Computed values

TiNbCAl (R3m)
functional: PET-MAD-S 1.6 (machine-learned potential)
enthalpy of formation: -0.7 eV per atom

ordered Ga0.5Al0.5P (Cm), biaxially strained by +1.6% in the (001) plane
functional: GGA-PBE
energy relative to the unstrained structure: 5.070 meV per atom
mean in-plane stress σ∥ (positive = tensile): 2.334 GPa

zinc-blende MgO
functional: GGA-PBEsol
volume: 12 Å3/atom
expt.: MgO (Fm-3m): volume = 9.33 Å³/atom (298 K, diffraction)

wurtzite AlAs (P6_3mc), +3% (0001) biaxial strain, out-of-plane dimension fixed
functional: PBE+D3(BJ)
energy relative to the unstrained structure: 21.57 meV per atom
mean in-plane stress σ∥ (positive = tensile): 4.755 GPa

Mg2Cd2Te3Se (C2), biaxially strained by -1.5% in the (001) plane
functional: HSE06@PBE
theoretical lowest direct band-gap energy E_dir: 2.194 eV

ordered InP0.2As0.8 (Cm)
functional: PET-OMat-S+D3(BJ) (machine-learned potential)
remark: without LO-TO splitting
highest phonon wavenumber at q = 0 (without LO–TO splitting): 305 cm-1

InGa2Al3Sb6 (Cm)
functional: SevenNet-l3i5 (machine-learned potential)
volume: 31 Å3/atom

Ni9Ga3C (P4/mmm), biaxially strained by -0.75% in the (001) plane
functional: PET-OMat-S (machine-learned potential)
volume: 11 Å3/atom